Calculated properties

perovskite YTiO₃, (100) surface plane, 11.4 Å film
functional: PBEsol
net spin moment: 0.2 μB per atom

Ca₄Bi₂O (space group I4/mmm), (100) surface plane, 9.4 Å film
functional: PBEsol
nearest-neighbor distance averaged over all atoms: 2.669 Å
z_max − z_min of the slab's atomic positions: 7.707 Å
minimum atomic pair distance r_min: 2.316 Å

Pb₃O₄ (space group P4₂/mbc)
functional: MACE-MPA-0 (machine-learned potential)
mean atomic volume: 20 Å3/atom
experiment: volume 18.20 Å³/atom (293 K, diffraction)

GeSn₅N₈ (space group Pm)
functional: PBEsol
ρ: 5.906 g/cc
nearest-neighbor distance averaged over all atoms: 1.979 Å
unit cell dimension a: 8.564 Å
b: 3.371 Å
unit cell dimension c: 8.683 Å
interaxial angle β in the conventional cell: 119.2 degrees

Sb4Se3Te3 (space group C2/m)
functional: r2SCAN+D3(BJ)
average distance d_avg from Sb to the 6 nearest atoms: 2.983 Å

half-Heusler AuMnSn
functional: PBEsol
mean density of states in a window of roughly ±0.4 eV centred on EF: 0.280 states/eV per atom
spin polarization near the Fermi level: 36.44 %
maximum local spin moment: 3.908 μ_B
experiment: ordered moment 3.8 μB (for Mn)

NbSSe (space group Pm), neutral hydrogen interstitial defect, 36-atom cell, from the pure elements
functional: r2SCAN+D3(BJ)
ΔEf: -0.6 eV

TiSn₂Se₆ (space group P3̄m1), neutral vacant selenium site (site 1 of 3), 36-atom cell, from the pure elements
functional: LDA
remark: doubtful: the cells may differ in a second way, such as a distortion that only some of them made, so their differences needn't come from the stated change
ΔEf: 1.3 eV

CdSnO₃ (space group C2/m)
functional: PBE0@PBE
calculated largest gap near EF: 2.759 eV
calculated HOMO-LUMO gap: 2.759 eV
experiment: CdSnO3 (Pnma): band gap 3.0 eV (powder)

Nb2AsP (space group Imm2), (010) surface, 8.5 Å film
functional: PBEsol
vacuum work function: 4.6 eV

Na₂ClBr (space group R3̄m), (112̄0) surface plane, 4.0 Å film
functional: r²SCAN
γ_surf: 0.3 J m-2

Mg₃ZnIn₂ (space group P6̄2m), neutral boron interstitial defect, 36-atom cell
functional: PBEsol
mean density of states in a window of roughly ±0.4 eV centred on EF: 0.384 states/eV per atom